Calculated properties

At the DFT (r2SCAN) level, B2 PdIn shows a density of states N(E) averaged over approximately EF ± 0.2 eV of 0.303 states/eV per atom, an avg. Fermi velocity vF of 11.36 10⁵ m/s, an unscreened plasma energy averaged over polarisation directions of 8.112 eV and an orientation-averaged ρλ product of 8.938 10⁻¹⁶ Ω m².

According to MS2, B2 ruthenium aluminide (Pm3̄m, No. 221) has a density of states N(E) averaged over approximately EF ± 0.2 eV of 0.771 states/eV per atom and an avg. Fermi velocity vF of 5.641 10⁵ m/s.

When NbN (phase not stated) is measured, the shear modulus is 156 GPa (isotropic average). When NbN (ε, hexagonal, P63/mmc) is measured, the Young's modulus is 480 GPa. At the DFT (LDA) level, WC-type niobium nitride shows a density of states N(E) averaged over approximately EF ± 0.2 eV of 0.129 states/eV per atom, a Hill shear modulus of 236.0 GPa, a Young's modulus E in the Hill approximation of 579.3 GPa, a C11 of 626.6 GPa, a C12 of 232.7 GPa and a C13 of 159.0 GPa.

At the SCAN level, ScPd₂Ga (Fm3̄m, No. 225) shows a density of states N(E) averaged over approximately EF ± 0.2 eV of 0.445 states/eV per atom and an avg. Fermi velocity vF of 6.824 10⁵ m/s.

At the DFT (PBEsol) level, cubic rhenium trioxide (Pm3̄m, No. 221) (-1.5% uniaxial strain along [110]) (remark: doubtful) shows a density of states N(E) averaged over approximately EF ± 0.2 eV of 0.216 states/eV per atom.

At the DFT (PBEsol) level, ScCu₂Si₂ (I4/mmm, No. 139) shows a density of states N(E) averaged over approximately EF ± 0.2 eV of 0.228 states/eV per atom, a Hill shear modulus of 72.62 GPa, a Young's modulus E in the Hill approximation of 184.4 GPa, a C11 of 204.1 GPa, a C12 of 80.13 GPa and a C13 of 99.23 GPa.

At the DFT (PBE) level, Zr₂NbCN₂ (P3̄m1, No. 164) (on the lattice of Zr2VCN2) shows a density of states N(E) averaged over approximately EF ± 0.2 eV of 0.293 states/eV per atom.

According to DFT (PBE), ordered ZrTa₀.₅Nb₀.₅N₂ (P6̄m2, No. 187) has a density of states N(E) averaged over approximately EF ± 0.2 eV of 0.387 states/eV per atom.

At the DFT (r2SCAN) level, cubic Laves phase HfZn₂ (+1.6% biaxial strain in the (001) plane) shows a density of states N(E) averaged over approximately EF ± 0.2 eV of 1.050 states/eV per atom, an E_strain of 5.652 meV atom⁻¹ and an avg. in-plane stress (+ = tension) of 3.378 GPa.

According to DFT (PBEsol), antifluorite Mg2Sn (Fm-3m) (-1.5% biaxial strain in the (001) plane) has a density of states N(E) averaged over approximately EF ± 0.2 eV of 0.084 states/eV per atom, an E_strain of 3.016 meV atom⁻¹ and an avg. in-plane stress (+ = tension) of -1.304 GPa.

According to DFT (PBEsol), TiHfCO (P4/mmm) has a density of states N(E) averaged over approximately EF ± 0.2 eV of 0.390 states/eV per atom, an avg. Fermi velocity vF of 6.268 10⁵ m/s, a Hill shear modulus of 155.9 GPa, a Young's modulus E in the Hill approximation of 388.6 GPa, a C11 of 468.7 GPa and a C12 of 231.9 GPa.

At the DFT (PBE) level, 2H-silver shows a density of states N(E) averaged over approximately EF ± 0.2 eV of 0.288 states/eV per atom and an avg. Fermi velocity vF of 12.96 10⁵ m/s.

At the DFT (PBEsol) level, CdCu2S2 (I4/mmm) shows a density of states N(E) averaged over approximately EF ± 0.2 eV of 0.374 states/eV per atom.

At the DFT (PBEsol) level, hcp magnesium (+1.5% biaxial strain in the (0001) plane, other dimensions held) shows a density of states N(E) averaged over approximately EF ± 0.2 eV of 0.436 states/eV per atom, an avg. Fermi velocity vF of 9.253 10⁵ m/s, an unscreened plasma energy averaged over polarisation directions of 7.737 eV, an intraband plasma energy for polarisation parallel to the basal plane of 7.619 eV, a free-carrier plasma energy in the c direction of 7.968 eV and an orientation-averaged ρλ product of 9.513 10⁻¹⁶ Ω m².

At the DFT (PBEsol) level, RuCoNiAl₃ (P4mm, No. 99) shows a density of states N(E) averaged over approximately EF ± 0.2 eV of 0.407 states/eV per atom, a Hill shear modulus of 111.6 GPa, a Young's modulus E in the Hill approximation of 280.4 GPa, a C11 of 297.9 GPa, a C12 of 142.7 GPa and a C13 of 127.2 GPa.

According to DFT (LDA), C49-titanium disilicide has a density of states N(E) averaged over approximately EF ± 0.2 eV of 0.260 states/eV per atom.

At the DFT (PBE) level, hexagonal close-packed yttrium shows a density of states N(E) averaged over approximately EF ± 0.2 eV of 1.942 states/eV per atom, an unscreened plasma energy averaged over polarisation directions of 4.138 eV, an intraband plasma energy for polarisation parallel to the basal plane of 3.469 eV, a free-carrier plasma energy in the c direction of 5.226 eV, an orientation-averaged ρλ product of 9.874 10⁻¹⁶ Ω m² and an in-plane ρλ product of 14.13 10⁻¹⁶ Ω m².

Measurements on TaN (hcp) find a Young's modulus of 575.6 GPa. According to DFT (PBEsol), theta-TaN (P-6m2) has a density of states N(E) averaged over approximately EF ± 0.2 eV of 0.035 states/eV per atom, a Hill shear modulus of 257.3 GPa, a Young's modulus E in the Hill approximation of 625.3 GPa, a C11 of 675.6 GPa, a C12 of 219.0 GPa and a C13 of 161.7 GPa.

At the DFT (PBEsol) level, SnGe₄Pb (I4̄m2, No. 119) shows a density of states N(E) averaged over approximately EF ± 0.2 eV of 0.122 states/eV per atom.

According to DFT (r2SCAN), B2 rhodium aluminide (Pm3̄m, No. 221) (at 3 GPa) has a density of states N(E) averaged over approximately EF ± 0.2 eV of 0.240 states/eV per atom and an avg. Fermi velocity vF of 5.583 10⁵ m/s.

At the revPBE level, delta′-dititanium nitride shows a density of states N(E) averaged over approximately EF ± 0.2 eV of 0.415 states/eV per atom.

According to DFT (PBEsol), copper dialuminide (P3̄m1, No. 164) has a density of states N(E) averaged over approximately EF ± 0.2 eV of 0.269 states/eV per atom, an unscreened plasma energy averaged over polarisation directions of 7.559 eV, an intraband plasma energy for polarisation parallel to the basal plane of 8.291 eV, a free-carrier plasma energy in the c direction of 5.825 eV, an orientation-averaged ρλ product of 9.999 10⁻¹⁶ Ω m² and an in-plane ρλ product of 8.798 10⁻¹⁶ Ω m².

According to DFT (r2SCAN), YHg (Pm-3m) has a density of states N(E) averaged over approximately EF ± 0.2 eV of 0.791 states/eV per atom and an avg. Fermi velocity vF of 4.654 10⁵ m/s.

According to DFT (r2SCAN), Ta₃HfC₄ (I4/mmm, No. 139) (on the lattice of Ta3NbC4) has a density of states N(E) averaged over approximately EF ± 0.2 eV of 0.265 states/eV per atom.

According to DFT (PBEsol), TaNbW2 (P4/mmm) has a density of states N(E) averaged over approximately EF ± 0.2 eV of 0.644 states/eV per atom, an avg. Fermi velocity vF of 7.068 10⁵ m/s, a Hill shear modulus of 83.98 GPa, a Young's modulus E in the Hill approximation of 227.2 GPa, a C11 of 365.7 GPa and a C12 of 219.2 GPa.

At the SCAN level, LuNi₂Ge₂ (I4/mmm, No. 139) shows a density of states N(E) averaged over approximately EF ± 0.2 eV of 0.611 states/eV per atom.

At the revPBE level, perovskite MgCNi₃ shows a density of states N(E) averaged over approximately EF ± 0.2 eV of 0.918 states/eV per atom.

At the DFT (LDA) level, HfWCN (P3m1, No. 156) shows a density of states N(E) averaged over approximately EF ± 0.2 eV of 0.369 states/eV per atom and an avg. Fermi velocity vF of 3.630 10⁵ m/s.

According to WC+SOC, nickel(II) telluride (P6₃/mmc, No. 194) (on the lattice of PdTe) (remark: doubtful) has a density of states N(E) averaged over approximately EF ± 0.2 eV of 0.694 states/eV per atom.

According to DFT (PBE), fcc copper (at 6 GPa) has a density of states N(E) averaged over approximately EF ± 0.2 eV of 0.299 states/eV per atom and an avg. Fermi velocity vF of 10.97 10⁵ m/s.

In the lab, Li (Im-3m) shows a shear modulus of 4 GPa (298 K, Hill average of elastic constants measured by nanoindentation). In the lab, Li (bcc, Im-3m) shows a Young's modulus of 11.7 GPa. According to DFT (r2SCAN), lithium metal (Fm3̄m, No. 225) has a density of states N(E) averaged over approximately EF ± 0.2 eV of 0.457 states/eV per atom, an avg. Fermi velocity vF of 8.793 10⁵ m/s, a Hill shear modulus of 5.40 GPa, a Young's modulus E in the Hill approximation of 14.25 GPa, a C11 of 15.45 GPa and a C12 of 11.88 GPa.

At the LDA (VWN) level, LiRhIn2 (Fm-3m) shows a density of states N(E) averaged over approximately EF ± 0.2 eV of 0.367 states/eV per atom and an avg. Fermi velocity vF of 9.051 10⁵ m/s.